Calculated properties

We ran HSE06 on Ge2S3Se3Sn (P3m1) (remark: doubtful: it includes the strain energy of another functional's geometry) and found that its ΔH_f is -0.22 eV atom⁻¹.

When AgCo4Cu (Amm2) is calculated with EAM (force field), the lowest zone-centre optic mode frequency (negative when imaginary) is 116.8 cm-1.

We ran PBEsol on AlPdTcTi (F-43m) and found that its lowest zone-centre optic mode frequency (negative when imaginary) is 214.8 cm-1.

We ran r²SCAN on Al5Cu4Ir (C2/m) and found that its computed bandgap energy is 0.00 eV.

When CaPPd2Si (I4mm) (uniaxial strain ε = +1% along [100]) is calculated with PET-OMat-S (machine-learned potential), the mean atomic volume is 17.4 A^3/atom.

When CoNi5 (Cmmm) is calculated with PBEsol, the mass density is 9.397 g/cm^3, the mean NN distance is 2.438 Å, the cell parameter a is 3.458 Å, the length of lattice vector b is 10.40 Å, the cell parameter along the c axis is 3.464 Å and the average Co-site bond length (12 nearest neighbors) is 2.443 Å.

When epsilon-Ag3Sn (Pmmn) is calculated with HSE06 (remark: doubtful: it includes the strain energy of another functional's geometry), the ΔH_f is -0.03 eV atom⁻¹. As measured, it has a formation enthalpy of -18.76 kJ/mol, or -0.04862 eV/atom (298.15 K, solid-state EMF at 327-427 K).

When Mo2O8VW (P2/m) is calculated with LAK (remark: doubtful: it includes the strain energy of another functional's geometry), the ΔH_f is -2.22 eV atom⁻¹.

When Pb2Ge3HgTe6 (C2/m) is calculated with PET-OMAD-S (machine-learned potential), the mean atomic volume is 28.4 A^3/atom.

We ran PET-MAD-S 1.6 (machine-learned potential) on Br5PSr4 (C2/m) and found that its mean atomic volume is 35.8 A^3/atom.

When Zr3TiO8 (P-43m) (at 5 GPa) is calculated with evGW@r²SCAN, the computed bandgap energy is 6.23 eV.

When Se7Sr3V2 (I4/mmm) (3 GPa) is calculated with r²SCAN, the DOS within ~0.4 eV of E_F is 0.558 states/eV per atom, the near-E_F spin polarization is 70.10 % and the largest atomic spin magnetic moment is 1.423 μB.

We ran PBEsol on Fe3NiPtV (Pmm2) (2.5 GPa) (remark: doubtful) and found that its cell parameter a is 2.597 Å, its length of lattice vector b is 3.514 Å, its cell parameter along the c axis is 7.746 Å, its mass density is 11.09 g/cm^3, its mean NN distance is 2.482 Å and its average V-site bond length (12 nearest neighbors) is 2.535 Å.

When Ga4AlInN6 (Cmmm) (+0.8% uniaxial strain along [001]) is calculated with HISS, the mean atomic volume is 9.6 A^3/atom.

When As7Dy5Mn9 (P-6) is calculated with PBE, the cell parameter a is 10.20 Å and the cell parameter along the c axis is 3.921 Å.

When AuP2U (I4/mmm) is calculated with LDA, the ΔH_f is -0.54 eV atom⁻¹.